DFT results

At the at 1550 nm, r2SCAN carried to HSE06's gap by Miller's rule level, KGaTe₂ (potassium gallium telluride) in I4̄2d shows a d for like polarisations at 1550 nm in the best direction of 40.84 pm/V, a powder's d at 1550 nm of 29.89 pm/V, a phase-matched d²/n³ at 1550 nm of 0.00 pm²/V² and a largest phase-matched effective d at 1550 nm of 0.00 pm/V.
At the PBEsol with the coupling to phonons level, the Ti-W compound TiW₂ in I4/mmm shows a Sommerfeld coefficient γ of 10.77 mJ/(mol K²).
According to DFT-r2SCAN, Re₃BeAlSi₄ (rhenium beryllium aluminum silicide) in Imm2 has a density of 10.28 g/cm³ and a cohesive energy of 5.85 eV/atom.
According to DFT-r2SCAN, Ti3InB4 in P-6m2 has a volume of 11 Å³/atom.
According to DFT-r2SCAN, Zr2SiSb3 in P-4m2 has a volume of 22 Å³/atom.
According to DFT-r2SCAN, NaLuF4 in I41/amd has a net moment of 0.0 μB/atom.
At the r2SCAN+rVV10 level, YTeSe in Immm shows a net moment of 0.0 μB/atom.
At the DFT-r2SCAN level, the Sc-Sn compound ScSn₃ in Pm3̄m shows a density of 6.85 g/cm³, a cohesive energy of 3.66 eV/atom and a states at Fermi level of 0.616 per eV per atom.
According to PBEsol, quasi-harmonic to first order, ThTcPO in P4/nmm has a mean linear thermal expansion at 300 K by PBEsol of 7.0 10⁻⁶/K, a mean linear thermal expansion from 300 to 1000 K by PBEsol of 7.6 10⁻⁶/K and a mean Grüneisen parameter at 300 K by PBEsol of 1.51.
At the DFT-r2SCAN level, NaCo(CO₃)₂ in R3̄ shows a density of 3.49 g/cm³, an energy above competing phases of -30 meV/atom and a cohesive energy of 5.35 eV/atom.
At the DFT-PBEsol level, the Mg-Ir-Sn compound MgIrSn in F4̄3m shows a bulk modulus of 114 GPa.
At the r2SCAN+rVV10 level, KCaIBr₂ in Cmcm shows a density-of-states mass of the electrons of 1.02 mₑ, an electron mass in the lightest direction of 0.45 mₑ, an electron mass in the heaviest direction of 2.36 mₑ, an electrons' distance to the next band at their edge of 0.22 eV, a density-of-states mass of the holes of 3.63 mₑ and a hole mass in the lightest direction of 0.46 mₑ.
At the r2SCAN+rVV10 level, TlCu₂S₂ (thallium copper sulfide) in I4/mmm shows a density of 7.00 g/cm³, an energy above competing phases of -16 meV/atom, a cohesive energy of 3.69 eV/atom and a states at Fermi level of 0.50 per eV per atom.
At the r2SCAN+rVV10 level, TlSbS₂ in C2/c shows a mean electron mass of 0.33 m_e.
According to DFT-r2SCAN, Li₅CuSi₂ (lithium copper silicide) in P4̄m2 has a logarithmic mean energy of the phonons that couple in r2SCAN of 24.6 meV, a London penetration depth without defects in r2SCAN of 41 nm, a coherence length without defects in r2SCAN of 4071 nm and a product of λ and the phonons' mean square energy in r2SCAN of 356 meV².
According to DFT-r2SCAN, the Y-Ru-In compound Y₂Ru₂In in P4/mbm has a volume of 21 Å³/atom.
According to DFT-r2SCAN, Li₁₀Hf₂MoN₈ (lithium hafnium molybdenum nitride) in P2₁ has a holes' distance to the next band at their edge of 0.02 eV, an electrons' least distance to the next band, among the states near their edge of 0.04 eV, a holes' least distance to the next band, among the states near their edge of 0.00 eV, a distance from the electrons' edge to the other spin's of 0.00 eV and a distance from the holes' edge to the other spin's of 0.00 eV.
At the DFT-r2SCAN level, La2Pt2Al in Immm shows a density of 9.97 g/cm³, an energy above competing phases of 64 meV/atom and a states at Fermi level of 0.71 per eV per atom.
Experiment gives DyTl (Pm-3m) a volume of 26.22 Å³/atom (diffraction). At the DFT-r2SCAN level, the Dy-Tl compound DyTl in Pm3̄m shows a volume of 27 Å³/atom.
At the r2SCAN+D3 level, XeCl₂ in Ibam shows an energy of formation of -0.2 eV/atom.
At the DFT-PBEsol level, Lu(H₂PO₂)₃ in R3̄ shows a density of 3.15 g/cm³.
Experimentally, Nb2O5 (orthorhombic, Pbam) has a band gap of 3.5 eV. According to DFT-HSE06, N-Nb2O5 in C2/m has a calculated least direct gap of 3.48 eV.
According to DFT-r2SCAN, the Li-Y-Pb-Bi compound Li₃Y₃PbBi₂ in P6̄m2 has an energy of formation of -0.7 eV/atom.
At the DFT-r2SCAN level, Au₂TlSb (gold thallium antimonide) in P6̄m2 shows a net moment of 0.0 μB/atom.